1. RuWO5 (Amm2): CHGNet 0.3.0 (machine-learned potential) shear modulus (Hill average) 50.02 GPa, Young's modulus (Hill average) 136.7 GPa, Poisson's ratio (Hill average) 0.366, longitudinal speed of sound in a polycrystal 6.085 km/s, transverse speed of sound in a polycrystal 2.796 km/s, elastic Debye temperature 393.6 K
2. CoNi2Cu (R3m): EAM (force field) shear modulus (Hill average) 74.58 GPa, Young's modulus (Hill average) 194.0 GPa, elastic constant C11 289.1 GPa, elastic constant C12 112.9 GPa, elastic constant C13 87.34 GPa, elastic constant C33 305.0 GPa
3. rock-salt BaSe (Fm-3m): WC shear modulus (Hill average) 23.12 GPa, Young's modulus (Hill average) 58.22 GPa, elastic constant C11 94.66 GPa, elastic constant C12 13.05 GPa, elastic constant C44 15.50 GPa
4. trigonal Mg₃Sb₂: r2SCAN+D3(BJ) shear modulus (Hill average) 21.35 GPa, Young's modulus (Hill average) 55.86 GPa, elastic constant C11 85.37 GPa, elastic constant C12 41.88 GPa, elastic constant C13 23.19 GPa; vs observed: shear modulus 15.7 GPa (resonant ultrasound spectroscopy), Young's modulus 41 GPa (approximate value)
5. AuLi₂KO₂ (I4mm): PBE shear modulus (Hill average) 22.38 GPa, Young's modulus (Hill average) 58.85 GPa, elastic constant C11 66.66 GPa, elastic constant C12 37.74 GPa, elastic constant C13 41.51 GPa
6. HfMo2N3 (C2/m): PET-OMat-S (machine-learned potential) shear modulus (Hill average) 175.7 GPa, Young's modulus (Hill average) 439.4 GPa, Poisson's ratio (Hill average) 0.251, longitudinal speed of sound in a polycrystal 7.039 km/s, transverse speed of sound in a polycrystal 4.059 km/s, elastic Debye temperature 608.8 K
7. HfGeO₄ (I4̄m2): PBE shear modulus (Hill average) 58.97 GPa, Young's modulus (Hill average) 158.8 GPa, elastic constant C11 302.0 GPa, elastic constant C12 93.65 GPa, elastic constant C13 129.1 GPa
8. Ti2WPdSi4 (Pm): MACE-MPA-0 (machine-learned potential) (remark: doubtful: it relaxed to a cell whose proportions differ from the given one's by over 8%) shear modulus (Hill average) 46.03 GPa, Young's modulus (Hill average) 124.6 GPa
9. ordered Ta₀.₅Nb₀.₅C (P6̄): PET-MAD-S 1.6 (machine-learned potential) shear modulus (Hill average) 146.5 GPa, Young's modulus (Hill average) 371.7 GPa, elastic constant C11 423.7 GPa, elastic constant C12 202.5 GPa, elastic constant C13 135.6 GPa, elastic constant C33 627.8 GPa
10. TlCuAl2O4 (P-6m2): SevenNet-l3i5 (machine-learned potential) shear modulus (Hill average) 57.62 GPa, Young's modulus (Hill average) 152.5 GPa, elastic constant C11 259.3 GPa, elastic constant C12 96.05 GPa, elastic constant C13 38.29 GPa, elastic constant C33 442.9 GPa
11. Al₂GaP₃ (Imm2): PET-OMat-S (machine-learned potential) shear modulus (Hill average) 48.24 GPa, Young's modulus (Hill average) 120.3 GPa
12. PbSnS2 (P4/mmm): LDA (remark: doubtful) shear modulus (Hill average) 37.23 GPa, Young's modulus (Hill average) 93.75 GPa, elastic constant C11 112.1 GPa, elastic constant C12 66.52 GPa, elastic constant C13 15.36 GPa, elastic constant C33 164.9 GPa
13. WNbTa₂O₈ (Imm2): PET-MAD-S 1.6 (machine-learned potential) shear modulus (Hill average) 104.2 GPa, Young's modulus (Hill average) 274.4 GPa
14. NbYO₄ (Cmmm): PET-OMat-S (machine-learned potential) shear modulus (Hill average) 70.13 GPa, Young's modulus (Hill average) 184.3 GPa, Poisson's ratio (Hill average) 0.314, longitudinal speed of sound in a polycrystal 7.209 km/s, transverse speed of sound in a polycrystal 3.752 km/s, elastic Debye temperature 523.0 K
15. α-SnS (Pnma): r2SCAN+rVV10 shear modulus (Hill average) 21.32 GPa, Young's modulus (Hill average) 52.29 GPa, Poisson's ratio (Hill average) 0.226; vs observed: shear modulus 14.5 GPa (ultrasonic pulse echo), Young's modulus 39.6 GPa (ultrasonic pulse echo), Poisson's ratio 0.37 (ultrasonic pulse echo)
16. Sc5AlN6 (P31m): PET-OMAD-S (machine-learned potential) shear modulus (Hill average) 74.42 GPa, Young's modulus (Hill average) 193.9 GPa, elastic constant C11 240.7 GPa, elastic constant C12 167.8 GPa, elastic constant C13 92.18 GPa, elastic constant C33 292.1 GPa